First-principles data

(10-10) hexagonal Al₂Pt₃Sc surface (P6₃/mmc, hexagonal), film thickness 3.7 Å / DFT (r2SCAN) / work function φ: 4.48 eV
(010) orthorhombic ZrSSe surface (Pnma, orthorhombic), film thickness 3.8 Å / DFT (PBEsol) / CBM depth below vacuum: 4.67 eV
trigonal PdIrCs₂O₆ (P-3m1, trigonal), neutral Pdᵢ defect, 30-atom supercell / DFT (r2SCAN) (remark: not the ground state) / largest displacement of a host atom: 0.674 Å
trigonal TiTa₂SiC₄ (P3m1, trigonal), W_Ta defect (site 1 of 2), 1 out of 8 / AM05 (remark: doubtful: it includes the strain energy of another functional's geometry) / substitutional energy: 1.15 eV
cubic InCu₂Zr (Fm-3m, cubic) / SG4 / D(E) averaged from about 0.2 eV below to about 0.2 eV above EF: 0.335 states/eV per atom / mean Fermi velocity ⟨vF⟩: 6.832 10⁵ m/s
orthorhombic In₃Sc₅N₈ (Pmmm, orthorhombic), neutral V_Sc defect (site 1 of 2), supercell size: 32 atoms, reference: pure elements / DFT (r2SCAN) / ΔEf: 9.76 eV
Ba2Cu3BiO6 (P4/mmm) / hybrid DFT (HSE06) / D(E) averaged from about 0.4 eV below to about 0.4 eV above EF: 0.140 states/eV per atom
BaIrSbO6 (P312), (11-20) surface, 5.3 Å film / DFT (r2SCAN) / CBM depth below vacuum: 4.44 eV
trigonal Zn₂HgCd₃Te₆ (P3m1, trigonal), neutral V_Cd defect (site 3 of 3), 36-atom supercell / hybrid DFT (HSE06) / theoretical energy of the lowest unoccupied state relative to the highest occupied state: 0.000 eV
orthorhombic MnV₂Ti (Immm, orthorhombic) / DFT (LDA) / D(E) averaged from about 0.2 eV below to about 0.2 eV above EF: 1.029 states/eV per atom / mean Fermi velocity ⟨vF⟩: 3.090 10⁵ m/s
tetragonal Cu₂RhTi (I4/mmm, tetragonal) / WC / D(E) averaged from about 0.2 eV below to about 0.2 eV above EF: 0.405 states/eV per atom / mean Fermi velocity ⟨vF⟩: 3.980 10⁵ m/s
monoclinic Ge₄Se₃Te (Pm, monoclinic), neutral V_Se defect (site 1 of 3), supercell size: 32 atoms, reference: pure elements / vdW-DF (remark: doubtful: it includes the strain energy of another functional's geometry) / ΔEf: 1.84 eV
monoclinic Cd₄SSe₃ (C2/m, monoclinic) / r²SCAN+D3(BJ)-ATM (remark: doubtful: the average over energy may be far from the value at the Fermi level itself, and can even change the other way) / D(E) averaged from about 0.4 eV below to about 0.4 eV above EF: 0.218 states/eV per atom
V4Mo (R-3m), (0001) surface, 4.3 Å film / vdW-DF2 / theoretical band gap: 0.00 eV
(010) orthorhombic Al₆Co₅Ru surface (Cmmm, orthorhombic), film thickness 18.1 Å / BEEF-vdW / D(E) averaged from about 0.2 eV below to about 0.2 eV above EF: 0.478 states/eV per atom
(110) cubic InRhRuTi surface (F-43m, cubic), film thickness 8.8 Å / hybrid DFT (HSE06) / theoretical band gap: 0.00 eV
rhombohedral NiIr₃La₂ (R-3m, rhombohedral) / DFT (r2SCAN) / ρ_calc: 13.78 g/cm^3 / mean NN distance: 2.782 Å / cell length a: 5.484 Å / unit-cell edge length c: 12.67 Å / mean bond length at the Ir site for 6-fold coordination: 2.708 Å
cubic Hg₄Po₃Te (Pm-3m, cubic) / SCAN / theoretical band gap: 0.00 eV
tetragonal Cu₂AgSbTe₄ (I-42m, tetragonal), Bi_Te defect, 1 out of 20 / hybrid DFT (HSE06) / D(E) averaged from about 0.4 eV below to about 0.4 eV above EF: 0.181 states/eV per atom
rhombohedral In₃Sc₄N₇ (R3, rhombohedral) / hybrid DFT (HSE06) / theoretical maximum bandgap in the neighbourhood of the Fermi energy: 3.012 eV / theoretical energy of the lowest unoccupied state relative to the highest occupied state: 3.012 eV
monoclinic In₅P₃As₂ (C2, monoclinic) / hybrid DFT (HSE06) / theoretical Eg^dir: 0.961 eV / hole effective mass mh* harmonically averaged over directions: 0.136 mₑ; vs measured: In5P3As2 (alloy, F-43m): band gap = 0.93 eV (film, 4 K, photoluminescence)
Al₃Dy, thin film exposing the (111) face, around 7 Å in thickness / DFT (PBEsol) / cell length a: 5.942 Å / mean NN distance: 2.866 Å / thickness between the outermost atoms: 5.048 Å
orthorhombic ZnHg₃S₂Se₂ (Pmm2, orthorhombic), neutral V_Zn defect, supercell size: 32 atoms, reference: pure elements / MS0 (remark: doubtful: it includes the strain energy of another functional's geometry) / ΔEf: 2.90 eV
tetragonal CuThAsO (P4/nmm, tetragonal) / DFT (PBEsol) / elastic stiffness c33: 167.8 GPa / elastic stiffness c44: 79.44 GPa / Voigt-Reuss-Hill Poisson ratio ν_VRH: 0.278 / isotropic aggregate VP: 4.880 km s⁻¹ / polycrystalline transverse sound velocity: 2.707 km s⁻¹ / Debye temperature (elastic): 355.4 K